1. Zr4Co3Si (space group Pm): r2SCAN μ_0M_s 0.048 T, electron spin polarisation at ε_F -9 %
2. Nb2Ni3Si (space group P63/mmc): r2SCAN μ_0M_s 0.46 T, electron spin polarisation at ε_F 16 %
3. GdNiO3 (gadolinium nickelate) (space group R-3c): r²SCAN+U μ_0M_s 1.74 T, electron spin polarisation at ε_F 100 % [measured: GdNiO3 (Pnma): saturation moment per atom 1.5 μB (powder, in a saturating field, 2 K, magnetization to 14 T)]
4. Y2MnCoSi2 (space group P-4m2): r2SCAN μ_0M_s 0.27 T, electron spin polarisation at ε_F -58 %
5. CuMgF6 (space group P312): r2SCAN μ_0M_s 0.13 T
6. W3Co3N (space group Fd-3m): r2SCAN μ_0M_s 0.76 T, electron spin polarisation at ε_F -9 %
7. Ag6NpCl12 (space group R-3): r²SCAN+U μ_0M_s 0.073 T, electron spin polarisation at ε_F 6 %
8. Pb2MnAlO2(BO3)2 (space group P21/c): r²SCAN+U μ_0M_s 0.27 T
9. Ba2Pd2Ga (space group R-3m): r²SCAN+rVV10 μ_0M_s 0.055 T, electron spin polarisation at ε_F 14 %
10. C4H14F6N2O6P2U2 (space group P21/c): r²SCAN+rVV10 μ_0M_s 0.13 T
11. Ba5AgSi2 (space group I4/mcm): r2SCAN μ_0M_s 0.017 T, electron spin polarisation at ε_F -22 %
12. Tl2SrCrCl6 (space group P-1): r²SCAN+U+rVV10 μ_0M_s 0.17 T
13. CuMn5Te8 (space group F-43m): r²SCAN+rVV10 μ_0M_s 0.63 T, electron spin polarisation at ε_F 100 %
14. Cu3NpBr8 (space group R-3m): r²SCAN+rVV10 μ_0M_s 0.074 T, electron spin polarisation at ε_F 100 %
15. Ba4In2P (space group I4/mmm): r2SCAN μ_0M_s 0.012 T, electron spin polarisation at ε_F -47 %
16. Li4CuPu3S8 (space group R-3m): r2SCAN μ_0M_s 0.48 T, electron spin polarisation at ε_F 100 %
17. Sc2Mn5AlB2 (space group P4/mbm): r2SCAN μ_0M_s 1.10 T, electron spin polarisation at ε_F -40 %
18. HfCr2 (space group Cmcm): r2SCAN μ_0M_s 0.014 T, electron spin polarisation at ε_F -5 %
19. RbCrReO6 (space group C2): r²SCAN+U μ_0M_s 0.17 T
20. Ra2AcIrO6 (space group R-3): r2SCAN μ_0M_s 0.14 T, electron spin polarisation at ε_F -100 %
21. ScRu4Ga3 (space group Pmmm): r2SCAN μ_0M_s 0.11 T, electron spin polarisation at ε_F -31 %
22. Ti2MnFe (space group Fm-3m): r2SCAN μ_0M_s 0.40 T, electron spin polarisation at ε_F -46 %
23. BaAgPuSe3 (space group Cmcm): r²SCAN+rVV10 μ_0M_s 0.35 T
24. Y5Zn2Bi (space group I4/mcm): r2SCAN μ_0M_s 0.015 T, electron spin polarisation at ε_F 35 %